DFT results

PBEsol run on marcasite-type RuP2 [Pnnm] finished: a = 5.104 Å, unit-cell parameter c = 2.861 Å; vs measured: a = 5.117, b = 5.891, c = 2.871 Å (diffraction, on the paper's own axes)
r2SCAN+D3 run on tetragonal Cd3As2 [I41/acd] finished: volume per atom = 25.4 Å³/atom; vs measured: volume = 25.36 Å³/atom (100 K, diffraction)
HSE06+D3 run on CoGa2O4 [Imma] finished: calculated electronic band gap = 2.71 eV; vs measured: CoGa2O4 (Fd-3m): optical gap = 3.55 eV (single crystal, melt-grown bulk, ellipsometry)
revTPSS run on monoclinic Rb3Nb2AsSe11 [Cc] finished: a = 15.140 Å, b = 13.666 Å, unit-cell parameter c = 10.106 Å, unit-cell angle β = 98.24 °
r2SCAN+D4 run on tetragonal KO2 [I4/mmm] finished: m_spin(O) = 0.32 μ_B
r2SCAN+rVV10 run on NaCl-type TmAs finished: a = 5.693 Å; vs measured: a = 5.711 Å (NaCl type)
HSE06 run on Bi2Mo3O12 [P21/c] finished: static dielectric constant κ = 21.2; vs measured: static permittivity = 19 (ceramic, at microwave frequency)
revPBE+D3 run on B2 GdRh finished: a = 3.394 Å; vs measured: a = 3.435 Å (CsCl type, 298 K)
optB86b-vdW run on minium (Pb3O4) finished: calculated electronic band gap = 1.16 eV; vs measured: band gap = 2.1 eV (diffuse reflectance spectroscopy)
rev-vdW-DF2 run on tetragonal PtHg2 [P4/mmm] finished: heat of formation = -0.03 eV/atom; vs measured: formation enthalpy = -44.4 kJ/mol (quoted)
r2SCAN0 run on natisite-type Li2TiGeO5 (remark: of the electrons alone, at long wavelengths) finished: index of refraction (n) = 1.79, optical birefringence = 0.0490
PBE run on tetragonal BiCuOSe [P4/nmm] finished: isotropic shear modulus = 29.4 GPa, orientation-averaged Young's modulus = 78.1 GPa, orientation-averaged Poisson's ratio = 0.327, elastic stiffness coefficient c11 = 136 GPa, elastic stiffness coefficient c12 = 57.5 GPa, elastic stiffness coefficient c13 = 53.4 GPa; vs measured: Young's modulus = 76.5 GPa (298 K), Poisson's ratio = 0.25 (298 K)
r²SCAN run on double perovskite Ca2AlNbO6 finished: static dielectric constant κ = 23.5; vs measured: static permittivity = 27 (ceramic, at 7.02 GHz)
vdW-DF3-opt2 run on rhombohedral Cr2(SO4)3 [R-3] finished: m_spin(Cr) = 2.36 μ_B
G₀W₀@HSE06 run on chalcopyrite AgAlTe2, geometry from r2SCAN plus rVV10 nonlocal correlation finished: calculated electronic band gap = 2.49 eV; vs measured: band gap = 2.35 eV (chalcopyrite)
B3LYP run on orthorhombic NaBaP3O9 [P212121] finished: calculated Eg^dir = 7.51 eV
LAK run on fluorite-type CoSi2 finished: volume per atom = 12.8 Å³/atom; vs measured: volume = 12.87 Å³/atom (diffraction)
HSE06 with spin-orbit coupling run on wittichenite BiCu3S3, at the r²SCAN equilibrium geometry finished: calculated Eg^dir = 1.41 eV; vs measured: BiCu3S3 (P212121): smallest direct gap = 1.18 eV (film, 80 K, optical absorption onset)
optB88-vdW run on NdPO4 [P21/c] finished: bulk modulus B0 = 123 GPa; vs measured: bulk modulus = 127 GPa (polycrystal)
r2SCAN+rVV10 run on matlockite-type SrClF [P4/nmm] finished: binding energy per atom relative to free atoms = 5.06 eV/atom
PBE run on monoclinic MnWO4 [P2/c] (remark: the highest polar mode's) finished: TO phonon wavenumber at the Brillouin zone centre = 782 1/cm
r2SCAN0 run on hauerite (MnS2) [Pa-3] finished: m_spin(Mn) = 4.49 μ_B; vs measured: ordered moment = 5 μB (for Mn, 4.2 K)
r²SCAN run on Bi4O3(BO3)2 [P21/c] finished: calculated Eg^dir = 3.28 eV; vs measured: band gap = 3.02 eV
HSE06+D3 run on In(OH)3 [R-3] finished: volume per atom = 8.9 Å³/atom
BEEF-vdW run on Cs-I finished: magnetization M = 0.00 Bohr magnetons per atom
revPBE+D3 run on CuSiO3·H2O dioptase finished: heat of formation = -1.43 eV/atom; vs measured: formation enthalpy = -324.8 kcal/mol for CuSiO3(H2O), or -1.761 eV/atom (dioptase)
r2SCAN+rVV10 run on CeIr2 [Fd-3m] finished: heat of formation = -0.80 eV/atom
HSE06 run on K2Zn(CN)4 [Fd-3m] finished: bulk modulus B0 = 17 GPa
PBE0 run on monoclinic Zn2P2S6 [C2/m] finished: volume per atom = 22.6 Å³/atom
PBEsol run on orthorhombic CsGdCdSe3 [Cmcm] finished: volume per atom = 31.0 Å³/atom; vs measured: volume = 31.48 Å³/atom (153 K, diffraction)
PBE run on AlB2-type VB2 finished: heat of formation = -0.74 eV/atom; vs measured: formation enthalpy = -203.76 kJ/mol (298 K)
revPBE+D3 run on KSi2P3 [C2/c] finished: a = 10.006 Å, b = 10.005 Å, unit-cell parameter c = 20.912 Å, unit-cell angle β = 96.89 °